{"formula": "ZrSn3Se8", "sg": "P-3m1", "xc": "LDA", "remark": "doubtful: it includes the strain energy of another functional's geometry", "energy of formation [eV per atom]": -0.5}
{"formula": "NbMoGa6", "sg": "P4/mmm", "xc": "PBEsol", "net moment [μB per atom]": 0.1}
{"formula": "Nb2MoIr", "sg": "Fm-3m", "xc": "r²SCAN", "remark": "without LO-TO splitting", "top optical phonon [cm⁻¹]": 218}
{"formula": "CoNiInSb", "sg": "Pmma", "xc": "LDA", "remark": "doubtful", "energy of formation [eV per atom]": -0.1}
{"formula": "NbAs", "sg": "I41md", "case": "uniaxially strained by -0.75% along [110]", "xc": "HSEsol", "energy relative to the unstrained cell [meV/atom]": 1.118, "uniaxial stress, positive in tension [GPa]": -2.910}
{"formula": "Ba4Sb2S", "sg": "I4/mmm", "xc": "PBEsol", "energy of formation [eV per atom]": -1.2}
{"formula": "GaAl2N3", "sg": "Imm2", "xc": "TASK", "onset of strong absorption (10 per μm) [eV]": 5.681, "reflectance at 589 nm [%]": 11.62, "refractive index at 589 nm": 2.035, "extinction coefficient at 589 nm": 0.000, "refractive index at 193 nm": 2.530, "extinction coefficient at 193 nm": 0.244, "expt.": "GaAl2N3 (alloy, P63mc): refractive index 2.211 (film, along c, prism coupling at 632.8 nm)"}
{"formula": "Sn4Ge10SiC", "sg": "P1", "case": "(001) plane strained biaxially by -2.25%, remaining dimensions unchanged", "xc": "r²SCAN", "theoretical band gap [eV]": 0.0}